DFT results

DFT (PBE) run on MnB4 [Immm], no spin finished: density of states N(E) averaged over approximately E_F ± 0.4 eV = 0.300 states/eV per atom
MS2 run on HfZr2Ti2N5 [R-3m], +2% uniaxial strain along [0001] finished: calculated bandgap = 0.00 eV
MACE-MPA-0 (machine-learned potential) run on LiPtGaCl6 [P-31c] finished: ΔE_f = -0.96 eV atom⁻¹
DFT (LDA) run on Ga4TeSeS2, sheet (remark: doubtful) finished: ionization potential = 5.53 eV
PET-MAD-S 1.6 (machine-learned potential) run on TiSiC2 [P3m1] finished: ΔE_f = -0.28 eV atom⁻¹
HSE06@PBE run on Sr2TeCl2 [Ibam] finished: calculated smallest valence-to-conduction band gap at the same k-point = 3.363 eV
DFT (PBEsol) run on Nb4TiN5 [I4/mmm, tetragonal] finished: density of states N(E) averaged over approximately E_F ± 0.2 eV = 0.455 states/eV per atom
PW91 run on β-molybdenum digermanide [I4/mmm, tetragonal], under biaxial strain of +1% in the (001) plane finished: density of states N(E) averaged over approximately E_F ± 0.2 eV = 0.244 states/eV per atom, mean magnitude of the group velocity on the Fermi surface = 3.697 10⁵ m/s, energy relative to the unstrained structure = 3.347 meV/atom, average in-plane stress (tensile positive) = 3.454 GPa
DFT (PBEsol) run on Cs2CuCl4 (cesium tetrachlorocuprate) [I4/mmm, tetragonal] finished: ΔE_f = -1.44 eV atom⁻¹
DFT (PBE) run on MgIn2HfO6 [P-6m2, hexagonal] finished: electron effective mass m* = 0.71 m₀
GW (G0W0 from PBEsol) run on rutile TiO2 [P42/mnm], +2.4% biaxial strain in the (001) plane, other dimensions held finished: calculated bandgap = 3.23 eV [lab value: unstrained TiO2 (rutile, P42/mnm): band gap = 3.0 eV (bulk)]
PET-OMat-S (machine-learned potential) run on TaVO5 [Pmn21, orthorhombic] finished: mean atomic volume = 13.4 A^3/atom [lab value: TaVO5 (Pnma): volume = 16.19 Å³/atom (diffraction)]